Crystal	Symmetry	Case	Theory	Remark	Computed minimum direct band gap [eV]	measured
polar orthorhombic ZrO2	-	uniaxially strained by +1.6% along [001]	PBE	-	3.894	unstrained ZrO2 (monoclinic, P21/c): smallest direct gap 5.3 eV (electron energy loss spectroscopy)
Zr2PbBaO6	I4mm, no. 107	(001) in-plane biaxial strain of -1.6%	r²SCAN	-	4.121	-
LuLi2Cl5	I4/m, no. 87	uniaxially strained by -2.25% along [110]	HSE06@PBE	-	6.404	-
HfGeSi2O8	Imm2, no. 44	(001) in-plane biaxial strain of -2%	HSE06@PBE	-	4.693	-
Ga2AlAs2Sb	Cm	-	PBE+D3	-	0.390	-
LiBr	-	sheet	HSE06	-	6.576	-
WHfO5	Pm, no. 6	(010) in-plane biaxial strain of -3%	PBE	doubtful: the gap is so narrow that the bands may be crossed or inverted	0.181	-
Hf3Se4Te2	C2/m, no. 12	at 1.5 gigapascals	r²SCAN	-	1.147	-
rock salt NaBr	-	at 3 gigapascals	rSCAN	-	5.208	NaBr (NaCl structure, Fm-3m) at ambient pressure: band gap 7.5 eV
TiSn2SiO8	P3m1	at 2 GPa	HSEsol	-	4.995	-
Cd4S3Se	Amm2	+1.5% uniaxial strain along [010]	PBE	-	0.766	-
GeSiN2O	P2_1, no. 4	(100) in-plane biaxial strain of +3%	HSE06@PBE	-	4.683	-
Cs2Zn3ZrF12	R-3m	-	HSE06	-	6.001	-
Si2CN4	Aea2, no. 41	(001) in-plane biaxial strain of +2%	HSE06@PBE	-	5.796	-
CuBiSeO	P4/nmm, no. 129	-	HSE06	-	1.199	-
fergusonite TaLuO4	C2/c, no. 15	at 5 gigapascals	HSE06@PBE	-	6.161	-
ordered In0.5Ga0.375Al0.125N	P3m1, no. 156	(11-20) plane strained biaxially by -1.5%, remaining dimensions unchanged	vdW-DF-cx	doubtful: the gap is so narrow that the bands may be crossed or inverted	0.111	-
cristobalite-type BAsO4	I-4, no. 82	(110) in-plane biaxial strain of -1.5%	BLYP	-	5.004	-
rock-salt BaS	Fm-3m	-	GW (G0W0@LDA)	-	3.804	smallest direct gap 3.94 eV (NaCl structure, 2 K, at X)
Cs2Pb2Br3I3	Pmmm	at 1 GPa	HSE06@PBE	-	1.424	Cs2Pb2Br3I3 (alloy, Pnma): band gap 2.17 eV (film, 295 K, optical absorption)
WSnO5	I4mm, no. 107	-	HSE06@PBE	-	4.252	-
In2Al2P3As	Amm2	-	HSE06@PBE	-	2.044	-
TaYCa2F12	C222, no. 21	-	PBEsol	-	4.554	-
ordered Cd0.25Hg0.25Zn0.5S	P3m1, no. 156	(0001) in-plane biaxial strain of -2%	HSE06	-	1.630	-
ordered Mg0.5Zn0.5SnO3	Cm, no. 8	-	PW91	-	1.673	-
MgBr2	P-3m1, no. 164	keeping the MgCl2 lattice	GW (G0W0@PBE)	-	6.896	-
alpha-quartz-type CO2	-	at 9 gigapascals	GW (G0W0@PBE)	-	9.572	-
Rb2NiF6	Fm-3m	+3% biaxial strain in the (001) plane, other dimensions held	HSE06	-	4.395	-
ordered Mg0.25Cd0.25Zn0.5O	P3m1, no. 156	-	HSE06@PBE	-	2.040	-
ordered Ga0.5Al0.5N	P3m1, no. 156	(0001) plane strained biaxially by +1%, remaining dimensions unchanged	GLLB-SC	-	4.411	-
BiAlO3	P63/mmc	-	LDA	-	1.405	-
ScInO3	P6_3/mmc, no. 194	-	PBE0	-	4.417	-